Computed values

When Li₃Al₂ (#166) is calculated with DFT-PBEsol, the density of states within about 0.4 eV of the Fermi energy is 0.191 states/eV per atom.

We ran PBE+D3(BJ) on Ge₂Sn₃SiN₈ (#6) and found that its calculated largest gap near EF is 1.054 eV and its calculated HOMO-LUMO gap is 1.054 eV.

When Ni substituting for Al in Al4As3P (P-43m) (1 in 16) is calculated with PET-OMat-S (machine-learned potential), the substitutional energy is 2.31 eV.

We ran PBE+D3 on the (101̄0) w-aluminum nitride surface (slab thickness = 5.4 Å) (remark: doubtful: it includes the strain energy of another functional's geometry) and found that its surface formation energy is 2.64 J/m2.

Experiment gives TaPt3 (Pmmn) a volume of 15.39 Å³/atom (diffraction). We ran DFT (r2SCAN) on TaPt₃ (#59) and found that its volume per atom is 15.6 Å³ per atom.

We ran DFT (r2SCAN) on the (010) Mo₃WSi₈ surface (#71) (slab thickness = 7.9 Å) and found that its density of states within about 0.2 eV of the Fermi energy is 0.375 states/eV per atom.

When ZrTiSi₄ (#22) is calculated with DFT (r2SCAN), the density of states within about 0.2 eV of the Fermi energy is 0.324 states/eV per atom.

We ran DFT-PBE on KLiAu₂S₂ (#38) (remark: doubtful: the cell's symmetry or starting geometry may have kept it from a lower structure) and found that its calculated energy gap is 1.88 eV.